At the LAK level, hexagonal copper magnesium arsenide CuMgAs (P63mc) shows an average DOS within approximately ±0.2 eV of the Fermi level of 0.045 states/eV per atom.
At the r²SCAN level, tetragonal IrIn6 intermetallic (P4/mmm) (-3% biaxial strain in the (001) plane) shows an average DOS within approximately ±0.2 eV of the Fermi level of 0.456 states/eV per atom and an average in-plane stress (tensile positive) of -2.806 GPa.
At the LDA level, tetragonal manganese cadmium zinc oxide Mn2CdZnO4 (I-42m) (on the lattice of Mg2CdZnO4) shows an average DOS within approximately ±0.2 eV of the Fermi level of 0.230 states/eV per atom, a spin polarization P close to the Fermi level of 84.70 % and a highest spin moment of any atom of 4.205 μ_B.
According to MACE-MPA-0 (machine-learned potential), tetragonal sodium silver sulfide NaAgS (P4/nmm) has a volume per atom of 20.2 Å3/atom.
Experimentally, Ba2V2O7 (P-1) has a band gap of 3.09 eV (powder, UV-visible absorption edge). According to r²SCAN+D3(BJ), monoclinic barium vanadium oxide Ba2V2O7 (C2/m) has a theoretical VBM–CBM gap of 3.70 eV.
At the SOGGA level, rhombohedral Hf2BTe (R-3m) shows an E_f of -0.75 eV/atom.
According to EAM (force field), hexagonal Au5Ag intermetallic (P-62m) has a volume per atom of 16.9 Å3/atom.
According to r²SCAN, monoclinic In3AlP3Sb (Cm) has a unit-cell parameter a of 13.93 Å, a lattice constant b of 4.205 Å, a unit-cell parameter c of 7.309 Å, a ρ_calc of 4.615 g/cm3, an average nearest-neighbour interatomic distance of 2.512 Å and an interaxial angle β in the conventional cell of 99.91 °.
According to PBEsol, cubic Al4N3P (P-43m) (at 4 GPa) has a theoretical VBM–CBM gap of 0.00 eV.
At the MACE-MPA-0 (machine-learned potential) level, monoclinic ordered Ni4Sn0.5Ge0.5 (C2/m) shows a lowest zone-center optical phonon frequency (negative if imaginary) of 77.15 cm^-1.
According to LDA, orthorhombic ReRh2 intermetallic (Cmcm) has a volume per atom of 13.5 Å3/atom.
At the SCAN+rVV10 level, monoclinic N2S3O2 (C2/c) shows a volume per atom of 16.2 Å3/atom.